First-principles data

Ge3Si3N8 in Cc by r2SCAN+D3(BJ) (remark: doubtful) => hole mass (harmonic mean over directions) 1.366 m_e
zinc metasilicate in #155 by vdW-DF-cx (remark: doubtful: it includes the strain energy of another functional's geometry) => formation energy -2.19 eV per atom; vs expt.: ZnSiO3 (phase not stated): formation enthalpy -1260 kJ/mol (298 K)
CaCu₅ in #191 by r²SCAN => formation energy -0.11 eV per atom
indium nitride in #187 by PBE+D3 (remark: doubtful) => density of states within about 0.4 eV of the Fermi level 0.198 states/eV per atom
NaVPO₅ in #15, ferromagnetic by PBEsol => volume 10.9 Å³ per atom; vs expt.: NaVPO5 (P21/c): volume 11.10 Å³/atom (293 K, diffraction)
ReFe₉ in #187 by LDA => density of states within about 0.2 eV of the Fermi level 1.149 states/eV per atom
zirconium silicate in #216, -1.5% equibiaxial strain in (110), other strain components zero by r²SCAN => energy relative to the unstrained cell 7.915 meV/atom, mean in-plane stress, positive in tension -3.717 GPa
mercuric oxide in #154, uniaxial strain ε = +1.5% along [1-100] by PBEsol+D3(BJ)-ATM => volume 15.8 Å³ per atom; vs expt.: unstrained HgO (Imm2): volume 16.13 Å³/atom (diffraction)
TiMoS5 in Pmn21 by PET-MAD-S 1.6 (machine-learned potential) (remark: doubtful: it relaxed to a cell whose proportions differ from the given one's by over 8%) => lowest optical phonon at the zone centre (negative if imaginary) 29.24 cm⁻¹
Cd₄GeSiO₈ in #82 by PBEsol => volume 14.0 Å³ per atom
Pt₃NiTi₂Si₂ in #6 by PBEsol => volume 14.4 Å³ per atom
tellurium-I, uniaxial strain ε = -0.8% along [11-20] by PET-OMAD-S+D3(BJ) (machine-learned potential) (remark: doubtful; without LO-TO splitting) => highest zone-center phonon 107 cm⁻¹; vs expt.: unstrained Te (P3121): highest zone-centre phonon 141.2 cm⁻¹ (powder, Raman)
Hf₃Ni₂Si₃ in #63, ε_biax = +2.4% in the (100) plane by PBEsol => lattice constant a 3.735 Å, lattice constant b 9.967 Å, lattice constant c 13.12 Å, density 10.03 g/cm³, mean distance to the nearest neighbour 2.451 Å, shortest distance from Hf to its first shell of neighbours 2.699 Å; vs expt.: Hf3Ni2Si3 (Cmcm): a = 3.831, b = 9.862, c = 13.003 Å (diffraction, on the paper's own axes); unstrained Hf3Ni2Si3 (orthorhombic, Cmcm): density 9.97 g/cm³ (X-ray density, X-ray diffraction)
MoSTe in #160, ε_biax = +1.2% in the (0001) plane by PBE+D3(BJ) => energy relative to the unstrained cell 3.709 meV/atom, mean in-plane stress, positive in tension 2.388 GPa
InGa3C3 in P-6m2 by PBEsol => formation energy 0.67 eV per atom
CeRhCd2In3 in P-4m2 by PBEsol => volume 22.6 Å³ per atom
ordered SnS₁.₈Se₀.₂, two-dimensional structure by PBEsol (remark: doubtful) => ionization energy 6.37 eV
CaScGa8 in C2/m by PBEsol => formation energy -0.30 eV per atom
Pb₆SeTe₅ in #164, +2% strain along [11-20], no Poisson relaxation by PBEsol (remark: doubtful) => hole mass (harmonic mean over directions) 0.110 m_e
Sr₂ZrRuO₆ in #123, uniaxial strain ε = -1.5% along [001] by SevenNet-l3i5 (machine-learned potential) => energy relative to the unstrained cell 2.499 meV/atom, uniaxial stress, positive in tension -3.924 GPa
rutile GeO2 in P42/mnm by PBE => calculated smallest direct gap 1.556 eV; vs expt.: band gap 4.6 eV (rutile)
ordered HfTe₁.₅Se₀.₅, two-dimensional structure by PBE => work function 4.77 eV
NbMoN₂Br₂ in #187 by PBE+D3(BJ) => formation energy -0.17 eV per atom
orthorhombic dimolybdenum carbide by PBE => density of states within about 0.4 eV of the Fermi level 0.590 states/eV per atom